Comparing methods with experiment: lattice constant a

### Lu5Ge3 (P63/mcm)
| source | value | notes |
|---|---|---|
| DFT (LDA) | 8.092 Å | calculated |
| DFT-HSE06 | 8.296 Å | calculated |
| PBE0 | 8.292 Å | calculated |
| expt. | 8.24 Å | hexagonal |

### PbRe2O6 (R-3m)
| source | value | notes |
|---|---|---|
| DFT-PBE | 10.61 Å | calculated |
| expt. | 10.37 Å | rhombohedral phase I, 300 K, hexagonal setting, powder XRD |

### high-temperature tetragonal La2CuO4
| source | value | notes |
|---|---|---|
| DFT-r2SCAN | 3.78 Å | calculated |
| DFT-PBEsol | 3.758 Å | calculated |
| DFT (LDA) | 3.924 Å | calculated |
| expt. | 3.778 Å | tetragonal K2NiF4 type |
| expt. | 3.79 Å | K2NiF4 type, oxygen excess delta, non-superconducting |
| expt. | 3.77 Å | K2NiF4 type |

### BaZn2P2 (I4/mmm)
| source | value | notes |
|---|---|---|
| DFT-PBEsol | 3.97 Å | calculated |
| DFT-r2SCAN | 4.002 Å | calculated |
| expt. | 4.019 Å | diffraction |

### CdIn2S4 (Fd-3m)
| source | value | notes |
|---|---|---|
| DFT (LDA) | 10.75 Å | calculated |
| PBE0 | 10.9 Å | calculated |
| DFT-PBE | 11.02 Å | calculated |
| expt. | 10.797 Å | spinel |
| expt. | 10.82 Å | - |

### BaGe2As2 (P42mc)
| source | value | notes |
|---|---|---|
| DFT-r2SCAN | 7.86 Å | calculated |
| DFT-HSE06 | 7.839 Å | calculated |
| expt. | 7.786 Å | - |

### 2D layered perovskite Cs3Sb2I9
| source | value | notes |
|---|---|---|
| DFT-PBE | 8.663 Å | calculated |
| PBE0 | 8.617 Å | calculated |
| DFT-PBEsol | 8.343 Å | calculated |
| expt. | 8.42 Å | - |
| expt. | 8.407 Å | layered polymorph, 300 K, powder XRD |

### HfSiTe (P4/nmm)
| source | value | notes |
|---|---|---|
| DFT-PBEsol | 3.642 Å | calculated |
| PBE+D3(BJ) | 3.648 Å | calculated |
| DFT-PBE | 3.659 Å | calculated |
| expt. | 3.67 Å | diffraction |

### YbPt2B (P6222)
| source | value | notes |
|---|---|---|
| DFT-r2SCAN | 5.389 Å | calculated |
| expt. | 5.249 Å | hexagonal CePt2B-type, powder X-ray diffraction |

### cubic perovskite CsHgF3
| source | value | notes |
|---|---|---|
| DFT-PBEsol | 4.579 Å | calculated |
| DFT-r2SCAN | 4.597 Å | calculated |
| DFT-PBE | 4.673 Å | calculated |
| expt. | 4.57 Å | cubic perovskite |

### ZnIn2S4 (Fd-3m)
| source | value | notes |
|---|---|---|
| DFT (LDA) | 10.49 Å | calculated |
| expt. | 10.622 Å | - |
| expt. | 10.59 Å | diffraction |

### PbFCl-type NdSF
| source | value | notes |
|---|---|---|
| DFT-PBEsol | 3.891 Å | calculated |
| expt. | 3.9 Å | PbFCl type, X-ray powder diffraction |
| expt. | 3.928 Å | diffraction |
| expt. | 3.939 Å | single crystal, 293 K, single-crystal X-ray diffraction |
| expt. | 3.93 Å | PbFCl type, X-ray powder diffraction |